Simulation summary

SevenNet-l3i5 (machine-learned potential) predicts that tetragonal V5CrFe4 [P4/mmm, #123] has a V/N of 12.3 Å³/atom.
r²SCAN+rVV10 gives Pb2STe [Amm2] a V/N of 30.1 Å³/atom.
HSE06 gives Mg2Zn4Se5Te [Cm] (-1% biaxial strain in the (100) plane) a V/N of 24.8 Å³/atom.
LDA gives tetragonal rubidium tetrafluoroaurate (RbAuF4) [P4/mmm, #123] a V/N of 18.4 Å³/atom. In the lab, RbAuF4 (I4/mcm) shows a volume of 18.86 Å³/atom (diffraction).
r²SCAN gives rhombohedral Pt2AgIn4 [R-3m, #166] a V/N of 22.0 Å³/atom.
SOGGA predicts that Ta5AgIn4 [P4/mmm] has a V/N of 18.4 Å³/atom.
r²SCAN+D3(BJ) predicts that triclinic C17H15NO4 [P1, #1] has a V/N of 9.3 Å³/atom. Experimentally, C17H15NO4 (P1) has a volume of 10.02 Å³/atom (293 K, diffraction).
PBEsol predicts that monoclinic Pb2Ti4O9F2 [C2/m, #12] ((010) plane strained biaxially by +1%) has a V/N of 12.5 Å³/atom.
PET-OMAD-S (machine-learned potential) gives cubic Nb3Ru [Pm-3n, #223] (-1% [111] uniaxial strain) a V/N of 16.6 Å³/atom.
HSE06 predicts that rhombohedral FrCrS2 [R-3m, #166] has a V/N of 23.8 Å³/atom.
rVV10 predicts that rhombohedral AsSb2Se4 [R-3m, #166] has a V/N of 26.8 Å³/atom.
HSE06+D3 gives C8H8OSe2 [P-1] (at 2 GPa) a V/N of 9.8 Å³/atom.